Simulation summary

* cubic barium dichloride (space group Fm-3m): DFT-PBE volume 34 A^3/atom; vs measured: volume = 32.95 Å³/atom (diffraction)